DFT results

* orthorhombic Ag2CuPb (No. 31): DFT-r2SCAN (remark: doubtful) b-axis length 5.413 Å
* rhombohedral ClCu3S3Te (No. 160), biaxially strained by +1.6% in the (0001) plane: DFT-r2SCAN strain energy per atom 3.200 meV/atom, mean biaxial stress (tension positive) 1.711 GPa
* orthorhombic CdCr2FeO6 (No. 26): PBE+U maximum spin magnetic moment on a single atom 4.250 Bohr magnetons
* orthorhombic CNTaW (No. 25): DFT-PBEsol electronic density of states near the Fermi level (within about 0.2 eV) 0.124 states/eV per atom
* trigonal Al3AsP2 (No. 156): DFT-PBE lowest zone-center optical phonon frequency (negative if imaginary) 78.79 1/cm, relative permittivity ε_r (electronic contribution, averaged over directions) 8.567
* Ge3Si3N8 (R3): GLLB-SC m_e* 0.34 m_e
* AgO4I (I-42m), -0.5% biaxial strain in the (001) plane: vdW-DF-C09 (remark: without LO-TO splitting) highest phonon wavenumber at q = 0 (without LO–TO splitting) 662 1/cm
* Zr4SSe6Te (P3m1), -0.5% biaxial strain in the (0001) plane: DFT (LDA) calculated band gap 0.00 eV
* simple cubic Sb, P = 1 GPa: DFT-PBE volume per atom 29.3 Å³ per atom; vs expt.: Sb (Pm-3m) at ambient pressure: volume = 31.55 Å³/atom (diffraction)
* rhombohedral Al2GeO6Sn (No. 146), biaxially strained by +1.2% in the (0001) plane: WC calculated direct band gap 1.764 eV
* tetragonal BaIrO4Sr (No. 107): DFT-PBEsol volume per atom 14.3 Å³ per atom
* tetragonal AgMn6Ni (No. 123): DFT-PBEsol (remark: doubtful) total magnetic moment per atom 0.40 μB per atom
* tetragonal CdSe2Sn (No. 123), under uniaxial strain of +2.4% in the [001] direction, other dimensions fixed: DFT-PBE strain energy per atom 4.569 meV/atom, σ (uniaxial, tension positive) 2.255 GPa
* B2 MoW: DFT-PBE formation energy -0.01 eV/atom
* double perovskite AgBr6Cs2In (No. 225), P = 4.5 GPa: DFT-PBE volume per atom 30.9 Å³ per atom
* YTaO4 (Cmmm): GW (G0W0 from LDA) calculated band gap 4.41 eV; vs expt.: YTaO4 (phase not stated): optical gap = 5.0 eV (luminescence excitation spectrum)
* PtAu3Sn4 (P2/m): PET-OMAD-S (machine-learned potential) bulk modulus K 96 GPa
* trigonal Lu2O2Se (No. 164): rSCAN volume per atom 16.2 Å³ per atom
* orthorhombic Si4TaV2W (No. 47), P = 4 GPa: DFT-PBE calculated band gap 0.00 eV
* orthorhombic O6SnSr2Zr (No. 25): DFT-PBEsol calculated band gap 2.63 eV
* HgCdSe2 (P3m1): PBEsol+D3(BJ) calculated band gap 0.00 eV
* orthorhombic CoCu3 (No. 47): DFT (LDA) electronic density of states near the Fermi level (within about 0.2 eV) 0.838 states/eV per atom, average Fermi velocity 3.034 10⁵ m/s, spin polarization ratio near the Fermi energy -59.88 %, maximum spin magnetic moment on a single atom 1.337 Bohr magnetons
* trigonal CdTe2Zn (No. 156): DFT-PBE volume per atom 32.9 Å³ per atom
* monoclinic O8SiSn3 (No. 12), biaxially strained by +0.5% in the (001) plane: PET-OMAD-S (machine-learned potential) volume per atom 11.0 Å³ per atom